Computed values

[PET-MAD-S 1.6 (machine-learned potential)] Cs2AgAs (Cmcm): ΔHf = -0.48 eV atom⁻¹
[HSEsol] ZrIrIn5 (P4/mmm): DOS within ~0.4 eV of EF = 0.350 states/eV per atom
[hybrid DFT (HSE06)] ordered Ta0.5Nb0.5Pd3 (P-6m2): ΔHf = -0.55 eV atom⁻¹
[hybrid DFT (HSE06)] β-SeO2 (Pmc21), Cr substituting for Se (site 2 of 2), 1 in 8: calculated max. energy gap near EF = 3.663 eV, calculated energy gap between occupied and unoccupied states = 3.663 eV, net spin magnetization integrated over the cell = 2 Bohr magnetons, maximum atom-resolved spin moment = 2.020 Bohr magnetons
[DFT (r2SCAN)] Sc4CS3 (I4/mmm): volume = 16.6 Å3/atom
[PET-OMAD-S (machine-learned potential)] Zr2Rh12AlGa (I4/mmm): volume = 14.2 Å3/atom
[PET-MAD-S 1.6+D3(BJ) (machine-learned potential)] Bi4STe2Se3 (Cm): Hill shear modulus = 18.02 GPa, polycrystalline Young's modulus (Hill) = 45.97 GPa, highest Γ-point phonon frequency of the simulation cell = 226.1 cm-1, E_mix (ref. Bi4STe5 and Bi4SSe5, both Cm) = 9.574 meV atom⁻¹, isotropic Poisson ratio (VRH) = 0.275
[MS-B86bl] Sr2TaNbN2O4 (I4): E_mix (ref. SrNbNO2 and SrTaNO2, both I4cm) = 1.312 meV atom⁻¹
[r2SCAN+rVV10] 1T-ZrTe2 (P-3m1), Mg substituting for Zr, 1 in 9: a = 3.994 angstrom, c = 6.692 angstrom, mean dopant-site bond length (CN = 6) = 2.937 angstrom, change in cell volume per atom = -0.251 %
[hybrid DFT (HSE06)] RbAlS2 (Ama2), substitutional Te on the S site (5-fold site), on 1 of 16 sublattice sites: calculated max. energy gap near EF = 3.776 eV, calculated energy gap between occupied and unoccupied states = 3.776 eV
[DFT (PBEsol)] YScTe (P4/nmm): DOS within ~0.2 eV of EF = 0.913 states/eV per atom, Hill shear modulus = 37.27 GPa, polycrystalline Young's modulus (Hill) = 95.95 GPa, C11 = 103.6 GPa, C12 = 68.57 GPa, C13 = 51.48 GPa
[DFT (r2SCAN)] WCoNi2Si5 (P3m1), (11-20) surface, 3.7 Å film: γ_surf = 1.83 J/m2
[AM05] YPt9Ga2 (P4/mmm), neutral Pt vacancy defect (site 4 of 4), 24-site supercell: DOS within ~0.4 eV of EF = 0.589 states/eV per atom
[DFT (PBEsol)] B2 CoGa, substitutional Bi on the Ga site, on 1 of 16 sublattice sites: a = 2.883 angstrom, mean dopant-site bond length (CN = 8) = 2.557 angstrom, change in cell volume per atom = 3.082 %
[hybrid DFT (HSE06)] ZrTaC (P2/m): volume = 15.4 Å3/atom
[hybrid DFT (HSE06)] Mg2SeTe (Cm), Cu substituting for Mg (site 4 of 4), 1 in 16: a = 14.55 angstrom, lattice parameter b = 4.402 angstrom, c = 7.493 angstrom, mean dopant-site bond length (CN = 4) = 2.518 angstrom, change in cell volume per atom = -1.293 %
[PET-OMat-S (machine-learned potential)] V4O2HF7 (P1) (remark: doubtful: the cell and its end members may not have kept one structure): E_mix (ref. V2OF4 and V2OH4, both C2/c) = 9.857 meV atom⁻¹
[BEEF-vdW] cubic perovskite BaZrO3, substitutional Mg on the Ba site, on 1 of 8 sublattice sites: calculated max. energy gap near EF = 3.576 eV, calculated energy gap between occupied and unoccupied states = 3.576 eV [expt.: undoped BaZrO3 (perovskite, Pm-3m): band gap 5.0 eV (powder, optical spectroscopy)]
[HSEsol] Ru4CoAu4 (I4/mmm): net magnetic moment μ = 0.77 μ_B/atom
[hybrid DFT (HSE06)] Ga3Al2As5 (Cm), P substituting for As (site 1 of 5), 1 in 15: calculated max. energy gap near EF = 1.803 eV, calculated energy gap between occupied and unoccupied states = 1.803 eV [expt.: Al0.40Ga0.60As (alloy, F-43m): band gap 1.92 eV (film, 296 K, band-edge photoluminescence peak energy, composition by AES)]
[r2SCAN+D3(BJ)] TiZrTaSe6 (R3), free-standing 2D crystal, layer count 1: ΔHf = -1.15 eV atom⁻¹
[PET-OMat-S (machine-learned potential)] Cr4VTe8 (P-3m1), Se substituting for Te (3-fold site), 1 in 16: substitution energy = -0.43 eV
[EAM (force field)] PdCuAl2 (Fm-3m), (110) face, 8.5 Å thick layer: γ_surf = 1.12 J/m2
[DFT (LDA)] LaAgO (P4/nmm), (100) face, 12.0 Å thick layer: electron affinity = 2.50 eV